Simulation summary

Within PBE+D3, AlN (space group Fm-3m) (+2% uniaxial strain along [111], other dimensions held) (remark: without LO-TO splitting) is found to have a highest zone-center phonon of 441 cm⁻¹. Measurements on AlN (F-43m) find a highest zone-centre phonon of 646 cm⁻¹ (film, infrared spectroscopic ellipsometry).
monoclinic CdZnW2O8 (space group No. 3) was studied in CHGNet 0.3.0 (machine-learned potential) (remark: without LO-TO splitting), where its highest zone-center phonon equals 827 cm⁻¹.
trigonal Cd2ZnSeTe2 (space group No. 156) (ε_biax = +0.75% in the (0001) plane) was studied in DFT-PBEsol (remark: without LO-TO splitting), where its highest zone-center phonon equals 189 cm⁻¹.
Within PET-MAD-S 1.6 (machine-learned potential), GaAlNP (space group R3m) (remark: without LO-TO splitting) is found to have a highest zone-center phonon of 653 cm⁻¹.
monoclinic Zr2As3PS12 (space group No. 6) was studied in r2SCAN+D3(BJ) (remark: without LO-TO splitting), where its highest zone-center phonon equals 631 cm⁻¹.
Within DFT-PBEsol, K4CdAsP (space group R3m) (remark: without LO-TO splitting) is found to have a highest zone-center phonon of 334 cm⁻¹.
trigonal Ni2In2Bi (space group No. 156) was studied in PET-OMat-S (machine-learned potential) (remark: without LO-TO splitting), where its highest zone-center phonon equals 187 cm⁻¹.
Within DFT-PBE, an atomically thin sheet of ZrSnS4 (in-plane uniaxial ε = +2%, ⊥ shortest lattice translation, other dimensions kept constant) (remark: without LO-TO splitting) is found to have a highest zone-center phonon of 330 cm⁻¹.